Simulation summary

Ag2Pd2SbAs (P4mm) | SevenNet-l3i5 (machine-learned potential) | single-crystal elastic constant C11: 118.1 GPa | single-crystal elastic constant C12: 120.7 GPa | single-crystal elastic constant C13: 83.53 GPa | single-crystal elastic constant C33: 133.3 GPa | single-crystal elastic constant C44: 10.64 GPa
CuNiCl6 (R-3) | DFT-LDA | DOS within ~0.2 eV of E_F: 1.292 states/eV per atom
Ba2Fe2OSe2H2 (I4/mmm) | HSE06 hybrid DFT | net spin moment: 0.9 μ_B/atom
Pd2NiLa3Mg3 (P-62m), +1% biaxial strain in the (10-10) plane | r2SCAN meta-GGA | lattice parameter c: 4.174 Å | volumetric mass density: 5.927 g/cc | average nearest-neighbor distance: 2.920 Å | minimum first-shell distance around La: 3.102 Å | distance from La to its farthest first-shell neighbor: 3.469 Å | out-of-plane strain ε_⊥ for the (10-10) orientation: -1.240 %
LiS (P63/mmc), +3% biaxial strain in the (0001) plane | r2SCAN meta-GGA | calculated E_g (direct): 1.678 eV
ZnAgSeH (R-3m) | DFT-LDA | hole effective mass m_h* harmonically averaged over directions: 0.384 m₀
ordered AlGaS0.5Se2.5 (P-3m1) | rev-vdW-DF2 | mean atomic volume: 22 A^3/atom
K2NiCoH6 (P-3m1) | DFT-LDA (remark: doubtful: it includes the strain energy of another functional's geometry) | ΔH_f: -0.3 eV/atom
N2S3O2 (C2/c) | HSE06+D3(BJ) | calculated bandgap: 2.2 eV
Al4Co2RhRu (I4/mmm) | r2SCAN meta-GGA | DOS within ~0.2 eV of E_F: 0.240 states/eV per atom
C6H11NO2 (Pna21) | HSE06+D3 | electron effective mass: 1.67 m₀
scheelite-type LuPO4 | r2SCAN meta-GGA | mean atomic volume: 10 A^3/atom; vs measured: LuPO4 (I41/amd): volume 11.45 Å³/atom (diffraction)
BeAs2 (C2/c) | HSE06 hybrid DFT | mean atomic volume: 19 A^3/atom
CdMnSc2C (P4/mmm) | HSE12s | DOS within ~0.4 eV of E_F: 0.334 states/eV per atom | max. atomic spin moment m_s: 3.763 μB
TiIrCu4 (F-43m), +1.2% biaxial strain in the (001) plane | r2SCAN meta-GGA | volumetric mass density: 10.85 g/cc | average nearest-neighbor distance: 2.493 Å | minimum first-shell distance around Cu: 2.362 Å | distance from Cu to its farthest first-shell neighbor: 2.394 Å | out-of-plane strain ε_⊥ for the (001) orientation: -1.026 %
Pb3Ni2IrLa3 (P-62m), -2.25% biaxial strain in the (0001) plane | LAK | DOS within ~0.2 eV of E_F: 0.452 states/eV per atom